First-principles data

Crystal & Space group & lab value & Method & Bulk modulus [GPa] \\
\hline
tetragonal Be₄P₂S & P4₂/nmc, no. 137 & - & r2SCAN+rVV10 & 97 \\
hexagonal copper hydride (CuH) & P6₃mc, no. 186 & bulk modulus = 72 GPa (wurtzite, powder, equation of state from earlier experiment) & r2SCAN & 119 \\
hexagonal zirconium tantalum copper carbide (Zr₂Ta₂CuC₃) & P6₃/mmc, no. 194 & - & r2SCAN & 214 \\
monoclinic manganese scandium oxide (MnScO₃) & Cc, no. 9 & - & r2SCAN & 175 \\
orthorhombic KBaFeRu₃As₄ & Pmm2, no. 25 & - & r2SCAN & 55 \\
tetragonal barium platinum oxide (Ba₂PtO₂) & I4/mmm, no. 139 & - & r2SCAN & 79 \\
tetragonal barium osmium oxide (Ba₃Os₅O₁₅) & P4/mbm, no. 127 & - & PBEsol & 202 \\
hexagonal intermetallic SrCo₂Rh₃ & P6/mmm, no. 191 & - & r2SCAN & 136 \\
Y2Mn2Cm2O5Te2F2 & C2 & - & r2SCAN & 82 \\
ScHf4CoPd14 & P4/m & - & PBEsol & 197 \\
rhombohedral chromium nickel silicide (Cr₃NiSi₄) & R3, no. 146 & - & r2SCAN & 154 \\
triclinic MgMnV(PO₄)₂F₂ & P1̄, no. 2 & - & r2SCAN+U & 106 \\
cubic protactinium silicide (Pa₃Si) & Pm3̄n, no. 223 & - & r2SCAN & 85 \\
antifluorite Li₂S & Fm3̄m, no. 225 & bulk modulus = 52 GPa & r2SCAN & 42 \\
rhombohedral As₂TeSe₂ & R3m, no. 160 & - & r2SCAN+D4 & 37 \\
Pa2ZnSi2 & P4/mbm & - & r2SCAN & 114 \\